First-principles data

## Ag₂RuSc₃ in P4/mmm, No. 123, +2% strain applied along the [001] axis
HSEsol results
V/N: 18.5 Å^3/atom

## LuRb₃Cl₆ in R3̄, No. 148
HISS results
V/N: 35.0 Å^3/atom

## CdMg₂Pd₉ in P3̄m1, No. 164
SevenNet-0 (machine-learned potential) results
lowest zone-centre optic mode frequency (negative when imaginary): 53.53 cm-1

## MgBaTe₂ in R3m, No. 160
PET-MAD-S 1.6 (machine-learned potential) results
arithmetic mean of the Voigt and Reuss shear moduli: 22.01 GPa
polycrystalline Young's modulus (Hill): 55.99 GPa
c11: 65.56 GPa
c12: 29.51 GPa
c13: 22.91 GPa
c33: 87.93 GPa

## AlCa₂C₄ in I4/mmm, No. 139
r²SCAN results
ΔHf: 1.26 eV per atom

## ordered Sc₀.₂₅Al₀.₇₅N in Amm2, No. 38, -2.4% strain applied along the [010] axis
SOGGA results
V/N: 11.3 Å^3/atom

## SnAuLa in P6₃mc, No. 186, (0001)-plane biaxial strain: -2%
OFR2 results
strain energy: 9.863 meV/atom
average in-plane normal stress (+ tensile, − compressive): -2.996 GPa

## Ti₂Hf₂O in P4/mmm, No. 123
HSE results
average DOS within approximately ±0.2 eV of the Fermi level: 0.503 states/eV per atom
arithmetic mean of the Voigt and Reuss shear moduli: 88.23 GPa
polycrystalline Young's modulus (Hill): 221.1 GPa
c11: 207.9 GPa
c12: 120.2 GPa
c13: 103.7 GPa

## VZrS₃Se in P3m1, No. 156
rVV10 results
c13: 12.51 GPa
c33: 46.23 GPa
c44: 11.73 GPa
maximum local spin moment: 1.140 μB
ν (Hill average): 0.256

## W4S3Se5 in P3m1, +1.2% biaxial strain in the (0001) plane
rVV10 results
calculated direct gap Eg,dir: 0.441 eV

## CaCu2Zn3 in P6/mmm
HSE results
remark: doubtful: it includes the strain energy of another functional's geometry
ΔHf: -0.19 eV per atom

## SnZr₂ in I4/mcm, No. 140
GGA-PBEsol results
c33: 228.0 GPa
c44: 92.93 GPa
Drude plasma energy ħω_p averaged over directions: 3.349 eV
free-carrier plasma energy in the ab plane: 2.768 eV
c-axis Drude plasma frequency: 4.281 eV
⟨ρλ⟩ (orientational average): 22.08 10⁻¹⁶ Ω m²

## W₅Nb in P3̄m1, No. 164
GGA-PBEsol results
in-plane ρλ product: 8.525 10⁻¹⁶ Ω m²
ρ0λ along c: 8.600 10⁻¹⁶ Ω m²
ν (Hill average): 0.294
polycrystalline longitudinal sound velocity: 5.274 km s⁻¹
vt (polycrystal): 2.847 km s⁻¹
θD from elastic constants: 375.9 K

## Ir2Ag3 in R-3m
GGA-PBEsol results
c33: 290.1 GPa
c44: 45.39 GPa
ν (Hill average): 0.345
polycrystalline longitudinal sound velocity: 4.441 km s⁻¹
vt (polycrystal): 2.161 km s⁻¹
θD from elastic constants: 290.8 K

## InCuNi in Imma, No. 74
GGA-PBEsol results
B0: 113 GPa

## Mg₆SeS₅ in P6̄2m, No. 189
GGA-PBEsol results
remark: without LO-TO splitting
highest Γ-point phonon frequency: 404 cm-1

## TaIrAl in Imma
PET-OMat-S (machine-learned potential) results
ΔHf: -0.59 eV per atom

## Zn5Pb in R32, on the lattice of Ni5Pb
r²SCAN results
average DOS within approximately ±0.2 eV of the Fermi level: 0.284 states/eV per atom

## ordered W₀.₅Mo₀.₅Pt₂ in P4/mmm, No. 123, +1.6% strain applied along the [001] axis
optB88-vdW results
V/N: 15.7 Å^3/atom

## PbPd₇ in I4/mmm, No. 139
GFN1-xTB (tight binding) results
B0: 143 GPa

## Zr₂HfS₂Se₄ in P3m1, No. 156, (0001)-plane biaxial strain: -0.75%
HSE06+D3(BJ) results
calculated electronic band gap: 0.66 eV

## KAsS₂ in P3̄m1, No. 164
PET-OMat-S+D3(BJ) (machine-learned potential) results
V/N: 22.7 Å^3/atom

## HfBa₂S₄ in I4/mmm, No. 139, (001) in-plane biaxial strain of -2.25%, no out-of-plane cell relaxation
HISS+SOC results
calculated direct gap Eg,dir: 2.017 eV

## half-Heusler BiPtEr, (001)-plane biaxial strain: -1%
GGA-PBEsol results
V/N: 24.3 Å^3/atom

## NiSrGe₃ in Fmm2, No. 42
HSE12s results
calculated electronic band gap: 0.00 eV

## PdSrO₃ in C2/m, No. 12
r²SCAN+D3(BJ)-ATM results
lowest zone-centre optic mode frequency (negative when imaginary): 77.18 cm-1
average electronic part of the relative permittivity: 5.511
long-wavelength refractive index n∞ averaged over polarisation directions: 2.348

## ZnTiSi in Cmcm, No. 63
GGA-PBEsol results
V/N: 14.6 Å^3/atom

## Na3F2Cl in P-3m1
HSE results
calculated electronic band gap: 5.36 eV

## Al₂CdZn₂Se₆ in P1, No. 1
r²SCAN+D4 results
remark: doubtful: it includes the strain energy of another functional's geometry
E_mix (ref. Zn₃Al₂Se₆ and Cd₃Al₂Se₆, both R3): 1.363 meV/atom

## Sc₃In₃Sn₂GeAl₃ in P1̄, No. 2
GGA-PBEsol results
polycrystalline longitudinal sound velocity: 4.466 km s⁻¹
vt (polycrystal): 2.337 km s⁻¹
θD from elastic constants: 285.8 K

## GdVO4 in P4/nbm, -2% uniaxial strain along [110]
GGA-PBEsol results
V/N: 11.8 Å^3/atom
measured: unstrained GdVO4 (I41/amd): volume 13.63 Å³/atom (diffraction)

## GeSi4C4Sn in I-4, -0.75% uniaxial strain along [001]
vdW-DF2 results
V/N: 14.0 Å^3/atom